formula; space group; system; observed; theory; remark; highest Γ-point phonon frequency [cm^-1]
hexagonal-diamond Ge; -; -0.5% uniaxial strain along [11-20]; unstrained Ge (4-layer polytype, P63/mmc): highest zone-centre phonon 299 cm⁻¹ (powder, Raman); Tersoff (force field); without LO-TO splitting; 333
wurtzite GaAs; No. 186; +0.75% biaxial strain in the (0001) plane; GaAs (P63mc): highest zone-centre phonon 267 cm⁻¹ (nanostructure, Raman scattering at room temperature); PBEsol; without LO-TO splitting; 264
InGaO3; R3c; +1.5% uniaxial strain along [0001]; -; MACE-MPA-0 (machine-learned potential); without LO-TO splitting; 600
Ag1 Al1 Ge1; No. 216; -; -; r2SCAN; without LO-TO splitting; 226